## S1 Se3 Zn4 (space group I4̄2m)
PET-OMat-S (machine-learned potential) results
volume: 23 Å³/atom

## LiInS2 (space group P-3m1)
HSE06 results
volume: 19 Å³/atom
experiment: LiInS2 (Pna21): volume 22.43 Å³/atom (diffraction)

## Au3 Cu2 In1 (space group P6̄m2)
AM05 results
volume: 16 Å³/atom

## In2B5P3As4 (space group R3m)
r2SCAN results
remark: doubtful: this method may have relaxed the cell to another structure than the given one
volume: 16 Å³/atom

## Cu1 Ga1 I4 (space group I4̄)
HSE06 results
volume: 40 Å³/atom
experiment: volume 35.91 Å³/atom (diffraction)

## Al1 Cu1 Te2 (space group I4̄2d)
TM results
volume: 27 Å³/atom

## Ba3 S8 Sn2 Sr1 (space group C2)
rev-vdW-DF2 results
volume: 30 Å³/atom

## Br1 Cl3 Cs1 Cu2 Rb1 (space group Cm)
HSE06 results
volume: 29 Å³/atom